DFT results

Formula  Symmetry  Theory  Remark  B_0 [GPa]  measured
Sn3Sb2As  Immm  LDA  -  64  -
Cs2FI  P4/mbm  PBE  -  10  -
hafnium titanium niobium nitride (Hf3TiNb2N6)  C2/m  PET-OMAD-S (machine-learned potential)  -  257  -
Mn-Fe compound MnFe2  Fmmm  PET-OMat-S (machine-learned potential)  -  168  -
Sn3CSi12  P3m1  MACE-MPA-0 (machine-learned potential)  -  68  -
CsRbO6Cl2  R3m  MACE-MPA-0 (machine-learned potential)  -  14  -
Ca2Y2CAs2  P-6m2  SevenNet-l3i5 (machine-learned potential)  -  63  -
Co-Ni-Cu compound CoNiCu  P3m1  PET-OMat-S (machine-learned potential)  -  177  -
Zn5SeTe4  Imm2  Stillinger-Weber (force field)  -  61  -
yttrium nickel platinum antimonide (Y4NiPt3Sb4)  P-43m  r2SCAN+rVV10  -  108  -
Ga6PN5  Cm  MACE-MPA-0 (machine-learned potential)  -  47  -
Zr3TeS2  R32  r²SCAN  -  122  -
Fe4Ni  I4/m  EAM (force field)  -  212  Fe0.8Ni0.2 (alloy, ε (hcp), P63/mmc): bulk modulus 171.8 GPa (high-pressure phase, extrapolated to zero pressure, diamond-anvil XRD)
Zn6SeSTe4  C2  Stillinger-Weber (force field)  -  74  -
scandium gallium aluminum nitride (Sc4Ga3AlN8)  Cm  PET-MAD-S 1.6+D3(BJ) (machine-learned potential)  -  239  -
hafnium tungsten oxide (HfWO4)  P2_1  PET-OMAD-S (machine-learned potential)  -  246  -
Pb3Sn2Se2S3  C2/m  PET-OMat-S (machine-learned potential)  -  48  -
ilmenite-type LiTaO3  -  PBEsol  -  90  LiTaO3 (R3c): bulk modulus 125.9 GPa (single crystal, 298 K, constant E, Reuss value from measured single-crystal elastic constants)
Al5InP6  P31m  PET-OMAD-S (machine-learned potential)  -  79  -
rock-salt SrTe  -  PBEsol  -  36  bulk modulus 39.5 GPa (powder)
Ni-Cu-Zn compound NiCuZn2  Pmmm  PBEsol  -  153  -
SnGe2Si9  Cm  GFN1-xTB (tight binding)  -  82  -
Ag-Cu-In compound AgCuIn4  Cmme  PBEsol  -  72  -
ordered Hf0.5Zr0.5Br4  P2  PET-OMAD-S+D3(BJ) (machine-learned potential)  -  15  -
Mg2Zn2SiGeO8  Imm2  SevenNet-l3i5 (machine-learned potential)  -  171  -
Cd2Hg2Mg3ZnSe8  Cm  PET-MAD-S 1.6 (machine-learned potential)  -  49  -
silver palladium hydride (Ag2PdH4)  I4/mmm  SevenNet-0 (machine-learned potential)  doubtful: it relaxed to a cell whose proportions differ from the given one's by over 8%  76  -
CoAuAs2S2  P2_1  MACE-MPA-0 (machine-learned potential)  -  111  -
TiPtNiAl3  Amm2  EAM (force field)  doubtful: it relaxed to a cell whose proportions differ from the given one's by over 8%  131  -
ordered Al0.25Ga0.75As  Pm-3m  PBE  -  75  -
titanium aluminum gallium oxide (Ti2AlGaO6)  R3  MACE-MPA-0 (machine-learned potential)  -  180  -
Sn3S4Se2  Cm  PET-OMat-S+D3(BJ) (machine-learned potential)  -  36  -